We ran GGA-PBE on A15 Nb3Si (Pm-3n) (at 4 gigapascals) and found that its density of states within about 0.2 eV of the Fermi level is 1.311 states/eV per atom. When tetragonal Ag2Cu2FP (P4mm) (at 20 gigapascals) is calculated with r²SCAN, the density of states within about 0.2 eV of the Fermi level is 0.205 states/eV per atom. We ran revPBE on tetragonal ordered Sn0.5Ge0.5 (I-4m2) (uniaxial strain ∥ [110]: +3.6%, transverse dimensions constant) and found that its density of states within about 0.2 eV of the Fermi level is 0.486 states/eV per atom and its mean Fermi velocity is 11.84 10⁵ m/s. We ran GFN1-xTB (tight binding) on BC8 Ge and found that its density of states within about 0.2 eV of the Fermi level is 0.176 states/eV per atom, its shear modulus (Hill average) is 33.79 GPa, its Young's modulus (Hill average) is 85.98 GPa, its energy relative to the Cmcm structure is 69.66 meV/atom, its Poisson's ratio (Hill average) is 0.272 and its Vickers hardness (empirical estimate) is 5.102 GPa. When Ge (Fd-3m) is measured, the shear modulus is 54.8 GPa, the Young's modulus is 130 GPa, the Poisson's ratio is 0.207 (isotropic average of measured elastic constants) and the microindentation hardness is 7.644 GPa. When tetragonal AsFe2Li2P (P4mm) (+3% (110) biaxial strain) is calculated with revPBE, the density of states within about 0.2 eV of the Fermi level is 0.567 states/eV per atom. When hexagonal Ga2V (P6422) is calculated with GGA-PBE, the density of states within about 0.2 eV of the Fermi level is 0.913 states/eV per atom. When trigonal ReS3SeTi (P3m1) is calculated with SCAN, the density of states within about 0.2 eV of the Fermi level is 0.588 states/eV per atom. We ran WC on In2B2P3As (Pmm2) and found that its density of states within about 0.2 eV of the Fermi level is 0.068 states/eV per atom.